Simulation summary

| Formula | Symmetry | System | lab value | Functional | Remark | Result |
|---|---|---|---|---|---|---|
| BAlAsN | #156 | - | - | DFT (LDA) | - | cell volume per atom 12.1 Å³ per atom |
| CdMnSeTe | R-3m | - | - | PET-OMat-S (machine-learned potential) | doubtful: it relaxed to a cell whose proportions differ from the given one's by over 8% | arithmetic mean of the Voigt and Reuss shear moduli 21.65 GPa; E_VRH 57.28 GPa; C11 83.09 GPa; C12 33.34 GPa; C13 41.97 GPa; C33 84.96 GPa |
| AlInP2 | #31 | - | - | RPBE+D3 | - | hole eff. mass (directional harmonic avg.) 0.327 m_0 |
| SnGeSi4N8 | Pm | - | - | PET-OMAD-S (machine-learned potential) | - | arithmetic mean of the Voigt and Reuss shear moduli 77.55 GPa; E_VRH 201.9 GPa; Poisson's ratio (Voigt–Reuss–Hill average) 0.302; H_V (empirical estimate) 11.71 GPa; longitudinal acoustic velocity (polycrystalline average) 8.030 km/s; isotropic aggregate V_S 4.279 km/s |
| InGaN2 | #8 | - | In0.5Ga0.5N (alloy, wurtzite, P63mc): band gap 1.75 eV (film, 295 K, optical absorption) | HSE06@PBE | - | computed electronic band gap 1.29 eV |
| cubic perovskite calcium hafnate | #221 | at 8 GPa | - | DFT (r2SCAN) | - | cell volume per atom 12.9 Å³ per atom |
| NiIrTi2Si4 | #6 | - | - | DFT-PBEsol | - | cell volume per atom 13.5 Å³ per atom |
| GaIn5As6 | #8 | - | - | MACE-MPA-0 (machine-learned potential) | - | cell volume per atom 28.8 Å³ per atom |